First-principles data

WMoS4 (No. 187), ε_biax = +1% in the (0001) plane; PBE+D3(BJ); lattice constant a 3.183 Å; lattice constant c 12.08 Å; density 6.393 g/cm³; mean distance to the nearest neighbour 2.410 Å; shortest distance from S to its first shell of neighbours 2.407 Å; longest distance from S to its first shell of neighbours 2.414 Å
GaBiI (P-3m1); PBE+D3(BJ); theoretical band gap 0.00 eV
Hf2TeSeS2, atomically thin sheet, both in-plane lattice constants changed by +0.5%; LDA (remark: doubtful); ionization potential 5.78 eV
BaSrCr2O6 (No. 225); PET-OMat-S (machine-learned potential) (remark: not the ground state; without LO-TO splitting); top optical phonon 662 cm⁻¹
Ba2LaTaO6 (No. 12), ε_biax = +2% in the (001) plane, all other strains zero; PBEsol; hole mass (harmonic mean over directions) 1.874 m_e; energy relative to the unstrained cell 10.20 meV/atom; mean in-plane stress, positive in tension 5.181 GPa
LaGaSc2O6 (No. 146), ε_biax = -2.4% in the (10-10) plane; PBE (remark: doubtful); mean electron mass 3.15 electron masses
Pt6PbSb (No. 123), ε = +1.5% along [110], all other strain components zero; RPBE; density of states within about 0.2 eV of the Fermi level 0.569 states/eV per atom; energy relative to the unstrained cell 2.678 meV/atom; uniaxial stress, positive in tension 2.678 GPa
SbBN2 (No. 164); rev-vdW-DF2; density 4.747 g/cm³; mean distance to the nearest neighbour 1.843 Å; lattice constant a 2.861 Å; lattice constant c 15.84 Å; mean distance from the Sb site to its 3 nearest neighbours 2.035 Å
Ba2HfTiO6 (No. 225); PBEsol; theoretical smallest direct gap 2.381 eV
MnZn3 (No. 123), ε_biax = +1.6% in the (001) plane; PET-OMat-S (machine-learned potential); volume 13.1 Å³ per atom [experimental value: unstrained MnZn3 (Pm-3m): volume 14.38 Å³/atom (diffraction)]
InAlB2N4 (No. 6), ε_biax = +3% in the (010) plane; HSE06@PBE; theoretical smallest direct gap 1.433 eV
Lu2RhCoC2 (No. 47), ε_biax = +1.5% in the (100) plane; PBEsol; volume 14.7 Å³ per atom
IrNiGeSi (No. 26), ε_[010] = -1%, uniaxial; PBEsol; density of states within about 0.2 eV of the Fermi level 0.336 states/eV per atom; energy relative to the unstrained cell 0.573 meV/atom; uniaxial stress, positive in tension -1.428 GPa
Sc3Ga2N5 (No. 139); TPSS (remark: doubtful: it includes the strain energy of another functional's geometry); energy of formation -1.18 eV per atom
InGa2Al3As6 (No. 8), ε_biax = -1.5% in the (001) plane; PBEsol; lattice constant a 20.81 Å; lattice constant b 4.008 Å; lattice constant c 7.077 Å; density 4.669 g/cm³; mean distance to the nearest neighbour 2.451 Å; shortest distance from Ga to its first shell of neighbours 2.437 Å
MgCoO2 (No. 156); PBE (remark: not the ground state); lowest optical phonon at the zone centre (negative if imaginary) 122.9 cm⁻¹